Computed values

TiMg6O8 (No. 225), Sb_Mg center, site fraction 1/24 by DFT (LDA) (remark: doubtful: it includes the strain energy of another functional's geometry) → ΔE_sub 7.15 eV
(10-11) Co2CdF6 surface (No. 162), t_film = 13.2 Å by DFT-HSE06 → electron affinity χ 3.78 eV
Nb2IrCo3 (P63/mmc) by DFT (LDA) → N(E) within ~0.4 eV of E_F 1.315 states/eV per atom
Ni (Fm-3m), (111) surface, 12.0 Å film by DFT-r2SCAN → N(E) within ~0.2 eV of E_F 1.160 states/eV per atom, spin polarisation near the Fermi level -74.64 %, maximum local spin moment 0.799 μB
MgCdSeTe (I212121) by DFT-PBEsol → ΔH_f -0.73 eV per atom
GaSb (No. 119) by DFT-PBEsol → ΔH_f -0.01 eV per atom; vs observed: GaSb (F-43m): formation enthalpy -41.9 kJ/mol
(001) Zn2Fe surface (No. 141), t_film = 16.3 Å by DFT-PBEsol → electron work function 4.57 eV
(101) Al3Nb5 surface (No. 140), t_film = 4.5 Å by DFT-PBEsol → N(E) within ~0.2 eV of E_F 0.760 states/eV per atom
(100) Ag3Ti2 surface (No. 129), t_film = 6.7 Å by DFT-r2SCAN → magnetic moment 0.53 μB/atom
LaCoAl6 (P4/mmm), Zn substituting for Al (5-fold site), 1 in 24 by PET-OMAD-S (machine-learned potential) → ΔE_sub -0.32 eV
Al2IrLa (No. 63) by MACE-MPA-0 (machine-learned potential) → G_Hill 37.93 GPa, Young's modulus (Voigt–Reuss–Hill average) 97.64 GPa, Poisson's ratio (Hill) 0.287, v_L (polycrystal) 4.066 km/s, polycrystalline transverse sound velocity 2.222 km/s, Debye temperature derived from elastic moduli 268.2 K
C15 Cr2Nb (No. 227), Re_Cr center, site fraction 1/16 by PET-OMat-S (machine-learned potential) → ΔE_sub -0.19 eV